Simulation summary

Calculations on corundum-type In2S3 with DFT (PBEsol) yield a lattice constant a of 6.574 Å, a unit cell dimension c of 17.61 Å, a ρ of 4.925 g/cc and a mean NN distance of 2.558 Å. As measured, In2S3 (R-3c) has a = 6.561, c = 17.57 Å (diffraction). As measured, In2S3 (β, I41/amd) has a density of 4.63 g/cm³ (300 K).

With DFT (PBEsol), we obtain for AlB2-type HfB2 a lattice constant a of 3.126 Å, a unit cell dimension c of 3.450 Å, a ρ of 11.38 g/cc, a mean NN distance of 2.035 Å and an average distance from Hf to its 12 nearest neighbors of 2.497 Å. As measured, HfB2 (P6/mmm) has a = 3.141 Å (hexagonal) and a density of 11.19 g/cm³ (hexagonal, theoretical density).

Calculations on CrB-type CaSi (Cmcm) with DFT (PBEsol) yield a lattice constant a of 4.471 Å, a b lattice parameter of 10.65 Å, a unit cell dimension c of 3.864 Å, a ρ of 2.459 g/cc and a mean NN distance of 2.739 Å. When it is measured, a = 4.59, b = 10.795, c = 3.91 Å (diffraction, on the paper's own axes) and the density is 2.39 g/cm³.

Calculations on Li (Fm-3m) with DFT (PBEsol) yield a lattice constant a of 4.314 Å, a ρ of 0.574 g/cc, a mean NN distance of 3.051 Å and an average distance from Li to its 12 nearest neighbors of 3.051 Å. Experimentally, it has a = 4.379 Å (β, fcc) and a density of 0.5445 g/cm³ (ccp, 78 K).

Calculations on MgMoN2 (P6_3/mmc) (-2% (0001) biaxial strain) with DFT (PBEsol) yield a lattice constant a of 2.841 Å, a unit cell dimension c of 10.58 Å, a ρ of 6.657 g/cc, a mean NN distance of 2.098 Å, a minimum first-shell coordination distance d_min of Mo of 2.089 Å and a maximum distance from Mo to its first-shell neighbors of 2.089 Å. Measurements on unstrained MgMoN2 (P63/mmc) find a = 2.911, c = 10.55 Å (powder XRD).

With r2SCAN meta-GGA, we obtain for alpha-quartz-type BeF2 (remark: doubtful) a lattice constant a of 4.669 Å, a unit cell dimension c of 5.135 Å and a mean NN distance of 1.546 Å. When it is measured, a = 4.75, c = 5.188 Å (quartz type).

Calculations on anti-CdI2-type Ta2C (uniaxial strain ∥ [0001]: +1%) with DFT (PBEsol) yield a lattice constant a of 3.089 Å, a unit cell dimension c of 4.970 Å, a ρ of 15.12 g/cc, a mean NN distance of 2.180 Å, a minimum first-shell coordination distance d_min of Ta of 2.180 Å and a maximum distance from Ta to its first-shell neighbors of 2.180 Å. Experimentally, unstrained Ta2C (P-3m1) has a density of 15.1 g/cm³ (298 K). Experimentally, unstrained Ta2C (α, hexagonal, P-3m1) has a = 3.091 Å.

Calculations on delafossite CuAlO2 (R-3m) with r2SCAN meta-GGA yield a lattice constant a of 2.843 Å, a unit cell dimension c of 16.97 Å, a ρ of 5.137 g/cc, a mean NN distance of 1.875 Å and an average distance from Al to its 6 nearest neighbors of 1.903 Å. Measurements on CuAlO2 (R-3m) find a = 2.86, c = 16.95 Å (delafossite) and a density of 5.06 g/cm³ (delafossite).

Calculations on InN (+4.5% (0001) biaxial strain) with DFT (PBEsol) yield a lattice constant a of 3.690 Å, a unit cell dimension c of 5.483 Å, a ρ of 6.617 g/cc, a mean NN distance of 2.180 Å, a minimum first-shell coordination distance d_min of In of 2.180 Å and a maximum distance from In to its first-shell neighbors of 2.203 Å. In experiments on unstrained InN (hexagonal, P63mc), the density is 6.88 g/cm³ (298 K). In experiments on unstrained InN (wurtzite, P63mc), a = 3.545, c = 5.703 Å (polycrystal, c-axis oriented).

With DFT (PBEsol), we obtain for wurtzite BP (uniaxial strain ∥ [0001]: +1%) a lattice constant a of 3.178 Å, a unit cell dimension c of 5.328 Å, a ρ of 2.978 g/cc, a mean NN distance of 1.955 Å, a minimum first-shell coordination distance d_min of B of 1.955 Å and a maximum distance from B to its first-shell neighbors of 1.989 Å. Measurements on unstrained BP (F-43m) find a density of 2.9 g/cm³.

Calculations on cubic BAs (F-43m) (-0.8% (111) biaxial strain) with DFT (PBEsol) yield a lattice constant a of 4.746 Å, a ρ of 5.326 g/cc, a mean NN distance of 2.052 Å, a minimum first-shell coordination distance d_min of As of 2.052 Å, a maximum distance from As to its first-shell neighbors of 2.063 Å and a (111) out-of-plane strain of 0.194 %. In experiments on unstrained BAs (F-43m), the density is 5.22 g/cm³. In experiments on unstrained BAs (zincblende, F-43m), a = 4.783 Å (single crystal).

With DFT (PBEsol), we obtain for NaZnSb (P4/nmm) a lattice constant a of 4.394 Å, a unit cell dimension c of 7.401 Å, a ρ of 4.883 g/cc, a mean NN distance of 2.903 Å, a minimum first-shell coordination distance d_min of Zn of 2.745 Å and a maximum distance from Zn to its first-shell neighbors of 2.745 Å. In experiments on NaZnSb (P4/nmm), a = 4.44, c = 7.49 Å (diffraction).